We ran DFT (PBE) on Ti2SiGe [C2/m] (-1.2% biaxial strain in the (001) plane) and found that its calculated band gap is 0.0 eV.
We ran DFT (PBE) on tetragonal YbNi₂SiGe [I4mm] and found that its bulk modulus is 103 GPa.
When monoclinic SrMn₂O₄ [C2/c] is calculated with MACE-MPA-0 (machine-learned potential) (remark: without LO-TO splitting), the highest zone-center phonon frequency is 592 cm-1.
We ran PBE+D3(BJ) on monoclinic Sn₂PtS₅Se [Cm] (biaxial ε∥ = +3%, (100) plane) and found that its calculated smallest direct gap is 1.066 eV.
When tetragonal Ga₄NP₂Sb [P4̄m2] is calculated with PET-OMAD-S (machine-learned potential), the lowest optical phonon at the zone centre (negative if imaginary) is 55.65 cm⁻¹.
We ran MACE-MPA-0 (machine-learned potential) on HfTiS4 [P21/m] and found that its volume is 19 Å³/atom.
When TaMo3S6Se2 [Pm] (+1% biaxial strain in the (001) plane) is calculated with PBE+D3(BJ), the longest distance from S to its first shell of neighbours is 2.439 Å and the strain normal to the (001) plane is -0.303 %.
When orthorhombic InGaAl₂P₄ [Pmm2] is calculated with DFT (PBEsol), the lattice constant a is 3.928 Å, the lattice constant b is 7.881 Å, the lattice constant c is 5.549 Å, the density is 3.503 g/cm³ and the mean distance to the nearest neighbour is 2.382 Å.
When monoclinic SnGe₂SiO₈ [C2/m] (ε_biax = +3% in the (001) plane, all other strains zero) is calculated with DFT-LDA, the hole mass (harmonic mean over directions) is 1.435 m_e, the energy relative to the unstrained cell is 30.13 meV/atom and the mean in-plane stress, positive in tension is 16.12 GPa.
When trigonal InGaAlP₃ [P3m1] (biaxial ε∥ = +2%, (101̄0) plane) is calculated with DFT (PBEsol), the lattice constant c is 19.80 Å, the density is 3.747 g/cm³, the mean distance to the nearest neighbour is 2.408 Å, the shortest distance from In to its first shell of neighbours is 2.496 Å, the longest distance from In to its first shell of neighbours is 2.580 Å and the strain normal to the (10-10) plane is -1.334 %.
We ran DFT (PBE) on alpha-Zr [P63/mmc] (+3% biaxial strain in the (10-10) plane, other dimensions held) (remark: without LO-TO splitting) and found that its highest zone-center phonon frequency is 116 cm-1.
We ran DFT (PBE) on monoclinic Y₂GeSiO₇ [Cm] (-0.5% axial strain in the [001] direction) and found that its volume is 14 Å³/atom.
We ran WC on rhombohedral Al₂CS [R3m] and found that its hole mass (harmonic mean over directions) is 0.473 m_e.
In experiments on SnCu (P63/mmc), the volume is 19.33 Å³/atom (diffraction). We ran DFT (PBEsol) on NiAs-type SnCu [P63/mmc] and found that its volume is 18 Å³/atom.
When monoclinic BiSbSe₂Br₂ [P2₁/m] is calculated with PBE+D3(BJ), the volume is 29 Å³/atom.
We ran rev-vdW-DF2 on trigonal WTi₃Se₂Te₆ [P3m1] (fixed WMo₃Se₂Te₆ cell) and found that its mean distance to the nearest neighbour is 2.677 Å and its mean distance from the Ti site to its 6 nearest neighbours is 2.690 Å.